First-principles data

We ran PBEsol on ordered Hf₀.₅Zr₀.₅N (P6̄m2, No. 187) (+0.8% equibiaxial strain in (0001)) and found that its volume per atom is 11.7 Å³/atom.
We ran PBE0@PBE on SnPb3Se2Te2 (Pm) (remark: doubtful: the step to a band edge, which was taken from another method's bands, may not hold here) and found that its computed band gap E_g is 1.13 eV.
We ran PET-MAD-S 1.6 (machine-learned potential) on SnHf₃Ge₄ (P3m1, No. 156) and found that its volume per atom is 26.5 Å³/atom.
When HfZrS4 (I-4m2) is calculated with PBEsol, the volume per atom is 22.7 Å³/atom.
We ran revTPSS on Fe₉Pt₂Pd (P4/mmm, No. 123) (remark: doubtful: it includes the strain energy of another functional's geometry) and found that its heat of formation is 0.00 eV/atom.
We ran PBE on Pd4GeSi3 (Pm) (+2.4% biaxial strain in the (001) plane) and found that its volume per atom is 15.9 Å³/atom.
When Pb₂ZrSnO₆ (Pmm2, No. 25) (under uniaxial strain of +0.75% in the [100] direction) is calculated with r²SCAN, the longest Zr–neighbour distance in the first coordination sphere is 2.157 Å and the average transverse strain is -0.192 %.
We ran MS2 on CdInS₂Cl (P2/m, No. 10) (remark: doubtful: it includes the strain energy of another functional's geometry) and found that its heat of formation is -0.62 eV/atom.
We ran SevenNet-l3i5 (machine-learned potential) on chalcopyrite CuAlTe₂ (under uniaxial strain of +2.4% in the [110] direction) and found that its strain-induced change in total energy is 2.878 meV per atom and its uniaxial tensile stress (negative in compression) is 1.375 GPa.
When CrMoN₂ (P3m1, No. 156) (under uniaxial strain of -3% in the [11̄00] direction) is calculated with TPSS, the volume per atom is 9.0 Å³/atom.
When LiC (Immm) (-2.25% biaxial strain in the (100) plane, other dimensions held) is calculated with LDA, the strain-induced change in total energy is 5.855 meV per atom and the average in-plane stress (tensile positive) is -3.885 GPa.
When InAl7N8 (P4/mmm) is calculated with vdW-DF-C09 (remark: doubtful: it includes the strain energy of another functional's geometry), the heat of formation is -1.36 eV/atom.
We ran PBE on ZrTiPt₂Si₄ (Pm, No. 6) (+0.75% equibiaxial strain in (010)) and found that its cell parameter a is 5.296 Å, its b lattice parameter is 4.020 Å, its c lattice constant is 5.790 Å, its density ρ is 8.643 g/cm^3, its mean NN distance is 2.572 Å and its shortest Pt–neighbor distance in the first coordination shell is 2.520 Å.
We ran PBEsol on InPS₄ (I4̄, No. 82) (+1.5% equibiaxial strain in (100)) and found that its volume per atom is 24.4 Å³/atom. In experiments on unstrained InPS4 (I-4), the volume is 23.87 Å³/atom (diffraction).
When InGa₂As₂Sb (Imm2, No. 44) is calculated with PET-OMat-S (machine-learned potential), the modulus of rigidity (Hill average) is 27.94 GPa, the E_VRH is 70.53 GPa, the ν_VRH is 0.262, the H_V (empirical estimate) is 4.219 GPa, the longitudinal wave speed c_L in a polycrystal is 4.060 km/s and the transverse acoustic velocity v_T in polycrystalline form is 2.305 km/s.
When Mn6AuAlC2 (P4/mmm) is calculated with MACE-MPA-0 (machine-learned potential), the heat of formation is -0.14 eV/atom.
When AuBiSe₂ (P3m1, No. 156) is calculated with PET-OMat-S (machine-learned potential), the volume per atom is 31.9 Å³/atom.
When Zr₂GeSiO₈ (P3m1, No. 156) is calculated with PBEsol, the computed band gap E_g is 3.89 eV.
When RuCu₂Co₃ (P3m1, No. 156) is calculated with MACE-MPA-0 (machine-learned potential), the stiffness matrix element C44 is 63.56 GPa, the ν_VRH is 0.314, the longitudinal wave speed c_L in a polycrystal is 5.551 km/s, the transverse acoustic velocity v_T in polycrystalline form is 2.892 km/s and the elastic-constant Debye temperature T_D is 422.5 K.
When Ni₃SO₆ (R3, No. 146) is calculated with PBEsol, the heat of formation is -0.79 eV/atom.
We ran PBE on Au₅Sn (R32, No. 155) (-1.5% equibiaxial strain in (0001)) and found that its N(E) within ~0.2 eV of E_F is 0.248 states/eV per atom.
When Hf2RuN3 (I4/mmm) is calculated with PBE, the density ρ is 12.28 g/cm^3, the mean NN distance is 2.156 Å, the cell parameter a is 3.179 Å, the c lattice constant is 13.39 Å and the mean bond length between the Ru site and its 6 nearest neighbours is 2.249 Å.
When Pt3PdGe4 (Pm) (+2% uniaxial strain along [010]) is calculated with r²SCAN, the longest Pd–neighbour distance in the first coordination sphere is 3.015 Å and the average transverse strain is -0.686 %.
When Ca₂ScPO₆ (I4/m, No. 87) is calculated with CHGNet 0.3.0+D3(BJ) (machine-learned potential), the softest optical mode frequency at q = 0 (negative if unstable) is -50.80 cm⁻¹.
We ran GW (G0W0 from PBE) on YScInN₃ (P3m1, No. 156) (applied [112̄0]–[11̄00] shear of +4.5%) and found that its computed band gap E_g is 1.82 eV.
When ordered Ga₀.₃₇₅Al₀.₆₂₅As (P3m1, No. 156) (-1.2% equibiaxial strain in (112̄0)) is calculated with r²SCAN, the out-of-plane strain normal to (112̄0) is 0.747 %.
When t-HfO₂ (-1.2% equibiaxial strain in (001)) is calculated with PBEsol, the average in-plane stress (tensile positive) is -7.613 GPa.
When CdGeN₂ (P3m1, No. 156) is calculated with rSCAN, the N(E) within ~0.2 eV of E_F is 0.113 states/eV per atom.
We ran PBE on ordered Mg₀.₅Zn₀.₅O (P3m1, No. 156) ((0001) plane strained biaxially by +2%, remaining dimensions unchanged) and found that its softest optical mode frequency at q = 0 (negative if unstable) is 135.1 cm⁻¹, its average electronic part of the relative permittivity is 3.849 and its zero-frequency electronic refractive index (directional average) is 1.962.
We ran r²SCAN on TlBiS₂ (R3̄m, No. 166) (at 0.5 GPa) and found that its cell parameter a is 4.108 Å, its c lattice constant is 22.17 Å, its density ρ is 7.339 g/cm^3, its mean NN distance is 2.928 Å, its shortest S–neighbor distance in the first coordination shell is 2.842 Å and its longest S–neighbour distance in the first coordination sphere is 3.188 Å. Experimentally, TlBiS2 (rhombohedral, R-3m) at ambient pressure has a = 4.15 Å.
We ran r²SCAN+D3(BJ) on ZrSnSe4 (C2/m) (+2% uniaxial strain along [001]) and found that its cell parameter a is 13.90 Å, its b lattice parameter is 3.780 Å, its c lattice constant is 6.822 Å, its density ρ is 5.530 g/cm^3, its mean NN distance is 2.690 Å and its shortest Se–neighbor distance in the first coordination shell is 2.684 Å.
We ran PBE on Sc₃Ga₂AlN₆ (Cm, No. 8) and found that its computed band gap E_g is 1.07 eV.